## cubic Laves phase V2Zr
vdW-DF3-opt2 results
magnetic moment: 0.00 μB per atom

## C15 LuFe2 [Fd-3m]
rVV10 results
magnetic moment: 0.96 μB per atom
observed: saturation moment per atom 1 μB (upper end of the range 2.85-3.00 quoted from two earlier measurements)

## rock salt manganese(II) oxide [#225]
PBE+D3 results
remark: D3 may have made this false; in its own antiferromagnetic order
magnetic moment: 0.00 μB per atom

## cubic Ca3Fe2O12Si3 [#230]
r2SCAN+D3 results
remark: in its own antiferromagnetic order
magnetic moment: 0.00 μB per atom

## Heusler MnRh2Sn [#225]
OFR2 results
remark: in its own antiferromagnetic order
magnetic moment: 0.00 μB per atom
observed: saturation moment per atom 0.775 μB (L2_1)

## orthorhombic gadolinium orthoferrite
r2SCAN+D3 results
remark: in its own antiferromagnetic order
magnetic moment: 0.00 μB per atom
observed: saturation moment per atom 0.0098 μB (orthoferrite, in a saturating field, weak ferromagnetic moment of canted antiferromagnet)

## Ce3Al [P63/mmc]
r2SCAN0 results
magnetic moment: 1.09 μB per atom

## UO2 [Fm-3m]
r2SCAN0 results
remark: in its own antiferromagnetic order
magnetic moment: 0.00 μB per atom

## C15 YFe2 [Fd-3m]
BLYP results
magnetic moment: 1.11 μB per atom
observed: saturation moment per atom 0.9333 μB

## Cr2GeC MAX phase [P63/mmc]
vdW-DF3-opt2 results
remark: in its own antiferromagnetic order
magnetic moment: 0.00 μB per atom

## monoclinic tungsten tetrachloride [#12]
AM05 results
magnetic moment: 0.00 μB per atom

## rhombohedral chromium(III) sulfate [#148]
r2SCAN+D4 results
remark: in its own antiferromagnetic order
magnetic moment: 0.00 μB per atom

## tetragonal Si2Th3 [#127]
rVV10 results
magnetic moment: 0.00 μB per atom

## Heusler Fe2SnV
PBE0 results
remark: in its own antiferromagnetic order
magnetic moment: 0.00 μB per atom

## pyrochlore KO6Os2
rev-vdW-DF2 results
magnetic moment: 0.00 μB per atom

## FeSi-type chromium monosilicide
DFT-r2SCAN results
magnetic moment: 0.29 μB per atom